First-principles data

In₂Sc₂P₃F₃ (C2, #5), uniaxial strain ∥ [010]: -3% by HSE06 => volume 20.4 Å³ per atom
AlGaPbBr6 (R3), -0.5% uniaxial strain along [11-20] by r2SCAN+D3(BJ) => volume 33.4 Å³ per atom
MoPd3Si2 (P4/mmm) by r2SCAN => volume 14.2 Å³ per atom
Lu2Nb2SiO9 (C2/m) by PBEsol => volume 11.8 Å³ per atom
NbWS₄ (P6̄m2, #187) by r2SCAN+D3(BJ) => volume 18.6 Å³ per atom
Hg₃Be₃SeTe₅ (P3m1, #156) by MACE-MPA-0 (machine-learned potential) => volume 28.4 Å³ per atom
ordered Rb₀.₅Na₀.₅BaP (P4̄m2, #115) by AM05 => volume 35.1 Å³ per atom
CuNa₅N₂ (I4/mmm, #139), at 6 GPa by r2SCAN => volume 19.8 Å³ per atom
NaCN (R3m, #160) by PBEsol => volume 15.4 Å³ per atom
MnTe (P6₃/mmc, #194) by PBEsol (remark: not the ground state) => volume 20.8 Å³ per atom; vs expt.: MnTe (Fm-3m): volume = 26.73 Å³/atom (diffraction)
Ta5Cu3 (P4/mmm) by PET-OMAD-S (machine-learned potential) => volume 15.3 Å³ per atom
PbH₂S₂ (P3̄m1, #164) by r2SCAN+rVV10+SOC => volume 20.7 Å³ per atom